Task: estimate the r2SCAN meta-GGA result for monoclinic Cs$_2$Ba$_2$O$_3$ in P2$_1$/c.
Answer: bulk modulus 32 GPa

Task: estimate the r2SCAN meta-GGA result for Cr5Si in Cmmm.
Answer: bulk modulus 90 GPa

Q: What does r2SCAN meta-GGA give for rhombohedral Y$_2$CuSe in R$\bar{3}$m?
A: The bulk modulus is 72 GPa.

Task: estimate the r2SCAN meta-GGA result for orthorhombic Ti$_3$Nb$_2$MoB$_4$ in Amm2.
Answer: bulk modulus 227 GPa

Task: estimate the r2SCAN meta-GGA result for rhombohedral BeB$_{12}$C$_2$ in R$\bar{3}$m.
Answer: bulk modulus 229 GPa

Q: What does DFT-LDA give for hexagonal ScAuGe in P6$_3$mc?
A: The bulk modulus is 123 GPa.

Task: estimate the r²SCAN+rVV10 result for cubic Hg$_3$Te$_2$Cl$_2$ in I2$_1$3.
Answer: bulk modulus 25 GPa

Q: What does r²SCAN+U give for cubic CsNi$_2$F$_6$ in Fd$\bar{3}$m?
A: The bulk modulus is 69 GPa.

Task: estimate the r2SCAN meta-GGA result for tetragonal SrN$_2$ (strontium pernitride) in I4/mmm.
Answer: bulk modulus 75 GPa
In the lab, SrN2 (I4/mmm) shows a bulk modulus of 78 GPa (298 K, synchrotron powder XRD in a diamond-anvil cell).

Q: What does r²SCAN+U give for orthorhombic Co$_2$Sc$_2$O$_3$Se$_2$ in Immm?
A: The bulk modulus is 111 GPa.

Q: What does r2SCAN meta-GGA give for chalcopyrite copper aluminum selenide in I$\bar{4}$2d?
A: The bulk modulus is 72 GPa.
As measured, it has a bulk modulus of 84 GPa (chalcopyrite).

Q: What does r2SCAN meta-GGA give for SrY2F8 in C2/m?
A: The bulk modulus is 80 GPa.

Q: What does DFT (PBEsol) give for cubic TaO (tantalum(II) oxide) in Pm$\bar{3}$m?
A: The bulk modulus is 285 GPa.

Task: estimate the r2SCAN meta-GGA result for orthorhombic Ti$_3$Sn.
Answer: bulk modulus 110 GPa

Task: estimate the r2SCAN meta-GGA result for orthorhombic Sm$_2$Co$_3$Ga$_9$ in Cmcm.
Answer: bulk modulus 119 GPa

Task: estimate the r2SCAN meta-GGA result for tetragonal MnGaAl in P4/nmm.
Answer: bulk modulus 108 GPa